{"formula": "hexagonal TaMoSb2Cl2", "sg": "#187", "xc": "LDA", "density of states N(E) averaged over approximately EF ± 0.2 eV [states/eV per atom]": 0.573}
{"formula": "Al2AsSb", "sg": "R3m", "case": "-4.5% uniaxial strain along [0001]", "xc": "HSE06@PBE", "calculated bandgap energy [eV]": 0.9}
{"formula": "rhombohedral HgZnS2", "sg": "#160", "case": "+2% isotropic strain within the (0001) plane", "xc": "LDA", "strain energy Es [meV/atom]": 5.982, "average in-plane stress (tensile positive) [GPa]": 2.184}
{"formula": "L12 Pt3Ga", "sg": "#221", "xc": "PBE+rVV10L", "density of states N(E) averaged over approximately EF ± 0.2 eV [states/eV per atom]": 0.667, "average Fermi velocity [10⁵ m/s]": 3.418}
{"formula": "Bi2Te2S", "case": "two-dimensional structure", "xc": "PW91", "electron effective mass m* [m0]": 0.10}
{"formula": "cubic PbZrO3", "sg": "Pm-3m", "case": "started as Pm-3m", "xc": "PBEsol", "formation energy [eV atom⁻¹]": -2.5}
{"formula": "cubic PbSrRu2O6", "sg": "#225", "case": "under an applied pressure of 3 GPa", "xc": "PBEsol", "remark": "doubtful: the k-mesh, or the interpolation on it, may be too coarse", "density of states N(E) averaged over approximately EF ± 0.2 eV [states/eV per atom]": 0.508, "maximum atom-resolved spin moment [Bohr magnetons]": 1.110}
{"formula": "cubic Mo3TlN", "sg": "#221", "xc": "PBE", "incompressibility [GPa]": 229}
{"formula": "orthorhombic PtPdSi2", "sg": "#26", "xc": "PBE", "density of states N(E) averaged over approximately EF ± 0.2 eV [states/eV per atom]": 0.254}
{"formula": "red zinc diphosphide", "xc": "PBEsol", "unit-cell parameter a [Å]": 5.027, "c-axis length [Å]": 18.37, "volumetric mass density [g/cm3]": 3.644, "nearest-neighbor distance averaged over all atoms [Å]": 2.226, "observed": "a = 5.059, c = 18.506 Å, density = 3.51 g/cm³ (tetragonal)"}
{"formula": "L12 PdAu3", "sg": "Pm-3m", "case": "+3% uniaxial strain along [001]", "xc": "PET-OMat-S (machine-learned potential)", "lowest zone-centre optic mode frequency (negative when imaginary) [cm-1]": 80.68}
{"formula": "orthorhombic Ca2CuO3 (dicalcium cuprate)", "sg": "#71", "case": "[001]–[100] shear strain: +3.6%", "xc": "PBEsol+D3", "density of states N(E) averaged over approximately EF ± 0.2 eV [states/eV per atom]": 0.119}
{"formula": "monoclinic ScGa3O6", "sg": "#8", "xc": "HSE06", "calculated bandgap energy [eV]": 4.6}
{"formula": "orthorhombic In2GaAlAs2P2", "sg": "#25", "case": "[100]–[010] shear strain: +1.5%", "xc": "PBE+D3(BJ)", "electron effective mass m* [m0]": 0.09}
{"formula": "trigonal Gd2O2Se (gadolinium oxyselenide)", "sg": "#164", "case": "+1.5% [0001] uniaxial strain, lateral dimensions fixed", "xc": "PBE+U", "magnetization M [μB/atom]": 2.8}
{"formula": "orthorhombic W2MoSi6", "sg": "#21", "case": "+0.5% [001] uniaxial strain", "xc": "CHGNet 0.3.0 (machine-learned potential)", "strain energy Es [meV/atom]": 0.094, "axial stress under uniaxial loading (tensile positive) [GPa]": 0.448}